{"compound": "Sc2SnP", "space_group": "Cmcm", "method": "mBEEF", "remark": "doubtful: it includes the strain energy of another functional's geometry", "formation energy per atom [eV/atom]": -1.09}
{"compound": "Ag1 Ga1 S1 Te1", "space_group": "Cc, monoclinic", "method": "DFT-HSE06", "formation energy per atom [eV/atom]": -0.48}
{"compound": "ε-dititanium nitride", "experimental value": "formation enthalpy = -397.4 kJ/mol, or -1.373 eV/atom (handbook value quoted as experimental)", "method": "DFT (LDA)", "remark": "doubtful: it includes the strain energy of another functional's geometry", "formation energy per atom [eV/atom]": -1.63}
{"compound": "Cd1 Hg1 Te5 Zn3", "space_group": "R3m, rhombohedral", "method": "r²SCAN-L", "remark": "doubtful: it includes the strain energy of another functional's geometry", "formation energy per atom [eV/atom]": -0.43}
{"compound": "Cs1 Lu2 O4 Rb1", "space_group": "P-6m2, hexagonal", "method": "MACE-MPA-0 (machine-learned potential)", "formation energy per atom [eV/atom]": -2.85}
{"compound": "Al1 Y3", "space_group": "Pm-3m, cubic", "method": "DFT-PBEsol", "formation energy per atom [eV/atom]": -0.20}
{"compound": "Cd1 Cl2 O2 Pb1 Sr1", "space_group": "Cm, monoclinic", "method": "DFT-PBEsol", "formation energy per atom [eV/atom]": -1.73}
{"compound": "Cs2TlIrCl6", "space_group": "Fm-3m", "method": "vdW-DF3-opt2", "formation energy per atom [eV/atom]": -1.42}
{"compound": "Al1 Ni1 Sc2", "space_group": "P4/mmm, tetragonal", "method": "PET-OMat-S (machine-learned potential)", "formation energy per atom [eV/atom]": -0.49}
{"compound": "Mg6 S1 Se4 Te1", "space_group": "Cm, monoclinic", "method": "vdW-DF2", "remark": "doubtful: it includes the strain energy of another functional's geometry", "formation energy per atom [eV/atom]": -1.40}
{"compound": "HfZrPtS6", "space_group": "Cm", "method": "DFT-HSE06", "remark": "doubtful: it includes the strain energy of another functional's geometry", "formation energy per atom [eV/atom]": -1.26}
{"compound": "Cd1 Hg2 Te5 Zn2", "space_group": "R3m, rhombohedral", "method": "DFT-r2SCAN", "formation energy per atom [eV/atom]": -0.40}